{"formula": "trigonal Al5GaN6", "sg": "P3m1, #156", "xc": "PET-OMAD-S (machine-learned potential)", "V/N [Å^3/atom]": 10.6}
{"formula": "A7 Sb", "case": "+2% equibiaxial strain in (0001)", "xc": "PBEsol", "V/N [Å^3/atom]": 30.4, "measured": "unstrained Sb (R-3m): volume 30.20 Å³/atom (diffraction)"}
{"formula": "C15 CaAl2", "sg": "Fd-3m", "xc": "LDA", "V/N [Å^3/atom]": 20.1, "measured": "volume 21.49 Å³/atom (diffraction)"}
{"formula": "cubic Ba2TiSnO6", "sg": "Fm-3m, #225", "xc": "PBE", "V/N [Å^3/atom]": 13.8}
{"formula": "hexagonal MoIr", "sg": "P-6m2, #187", "xc": "LDA", "V/N [Å^3/atom]": 14.4, "measured": "MoIr (Pmma): volume 14.64 Å³/atom (diffraction)"}
{"formula": "monoclinic TiMo3N4", "sg": "P2/m, #10", "case": "+0.8% equibiaxial strain in (001)", "xc": "r2SCAN", "V/N [Å^3/atom]": 10.0}
{"formula": "tetragonal Sr2TiZrO6", "sg": "P4/mmm, #123", "xc": "SevenNet-l3i5 (machine-learned potential)", "V/N [Å^3/atom]": 13.5}
{"formula": "B2Te5", "sg": "I4/m", "xc": "MACE-MPA-0 (machine-learned potential)", "V/N [Å^3/atom]": 29.1}
{"formula": "orthorhombic KNaTaNbO6", "sg": "Pmmm, #47", "xc": "PBEsol", "V/N [Å^3/atom]": 12.5}
{"formula": "hexagonal LaTiAl4", "sg": "P6/mmm, #191", "case": "uniaxial strain ∥ [11-20]: +4.5%", "xc": "rev-vdW-DF2", "V/N [Å^3/atom]": 20.4}
{"formula": "monoclinic HfPtPd2Ge2", "sg": "P2/m, #10", "xc": "PET-OMAD-S (machine-learned potential)", "V/N [Å^3/atom]": 15.9}
{"formula": "Fe2PtNi", "sg": "Pmmm", "case": "+2% biaxial strain in the (001) plane", "xc": "SevenNet-0 (machine-learned potential)", "V/N [Å^3/atom]": 12.7}